Calculated properties

In experiments on ScFe2 (P63/mmc), a = 4.974, c = 8.135 Å (300 K, powder XRD).
Q: What does vdW-DF2 give for C14 ScFe2 (P63/mmc)?
A: The lattice parameter a is 4.996 angstrom and the lattice parameter c is 8.190 angstrom.

Measurements on K2CeP2O8 (I41/amd) find a = 7.032, c = 16.68 Å (diffraction).
Task: estimate the B3LYP result for K2CeP2O8 (I41/amd, #141).
Answer: lattice parameter a 6.879 angstrom and lattice parameter c 17.915 angstrom

Experimentally, Ti2AlC (P63/mmc) has a = 3.063, c = 13.645 Å (powder, X-ray diffraction).
Task: estimate the vdW-DF2 result for Ti2AlC MAX phase (P63/mmc).
Answer: lattice parameter a 3.118 angstrom and lattice parameter c 13.810 angstrom

As measured, YbVO4 (I41/amd) has a = 7.043, c = 6.248 Å (zircon).
Q: What does r2SCAN+D4 give for YbVO4 (I41/amd)?
A: The lattice parameter a is 7.023 angstrom and the lattice parameter c is 6.226 angstrom.